First-principles data

Q: What does TPSS give for Cs2NiBi2 intermetallic [No. 63]?
A: The calculated VBM–CBM gap is 0.18 eV.

In the lab, Ba (bcc, Im-3m) shows a band gap of 0 eV (a metal, no gap).
Task: estimate the HSE03 result for hexagonal close-packed Ba.
Answer: calculated VBM–CBM gap 0.00 eV

Q: What does HSEsol give for the rubidium gold tin silicide Rb2Au6SnSi [No. 160] (remark: doubtful: the gap is so narrow that the bands may be crossed or inverted)?
A: The calculated VBM–CBM gap is 0.10 eV.

Q: What does B1WC give for the calcium magnesium nitride CaMgN12 [No. 22]?
A: The calculated VBM–CBM gap is 4.33 eV.

Experiment gives GeS (Pnma) a band gap of 1.6 eV (nanostructure, 60 layers, absorption edge).
Task: estimate the DFT-LDA result for a freestanding sheet of orthorhombic GeS [No. 62] (2 layers).
Answer: calculated VBM–CBM gap 1.24 eV

Task: estimate the HSE06 hybrid DFT result for the (100) surface of Sr2CuO2ClBr [I4mm] (5.9 Å film).
Answer: calculated VBM–CBM gap 0.00 eV

Task: estimate the HSE06 hybrid DFT result for WPt2 intermetallic [No. 63].
Answer: calculated VBM–CBM gap 0.00 eV

Task: estimate the HSE03 result for a freestanding sheet of ZrBrCl [No. 11] (1 layer).
Answer: calculated VBM–CBM gap 0.91 eV

In the lab, ScVO4 (I41/amd) shows an optical gap of 3.49 eV (77 K, lowest band of the luminescence excitation spectrum).
Task: estimate the HISS result for scheelite ScVO4.
Answer: calculated VBM–CBM gap 4.85 eV

Q: What does DFT-LDA give for the palladium platinum germanide PdPtGe [No. 119]?
A: The calculated VBM–CBM gap is 0.00 eV.

Q: What does HSEsol give for a (001)-oriented film of Pd2AuCu2 intermetallic (about 9 Å thick ({110} on the underlying tetragonal axes), with Zn for the outermost Pd)?
A: The calculated VBM–CBM gap is 0.00 eV.

Task: estimate the r2SCAN meta-GGA result for the (100) surface of MgPb6S7 [C2/m] (12.9 Å film).
Answer: calculated VBM–CBM gap 1.62 eV

Task: estimate the MS-B86bl result for the (001) surface of Au4Sn2Bi3 [C2/m] (8.1 Å film).
Answer: calculated VBM–CBM gap 0.00 eV

Measurements on KGdS2 (R-3m) find an optical gap of 3.76 eV (at room temperature, from photoluminescence excitation spectra, on an Eu-doped single crystal).
Task: estimate the HSE06 hybrid DFT result for the (11-20) surface plane of potassium gadolinium sulfide KGdS2 [No. 166] (4.0 Å film).
Answer: calculated VBM–CBM gap 3.77 eV

Task: estimate the DD-r2SCANH result for ordered Cs1.5Na0.5S [No. 115].
Answer: calculated VBM–CBM gap 3.51 eV

Task: estimate the r2SCAN+D3(BJ) result for a sheet of WMo4S5Se5 [Cm] (2 layers).
Answer: calculated VBM–CBM gap 1.24 eV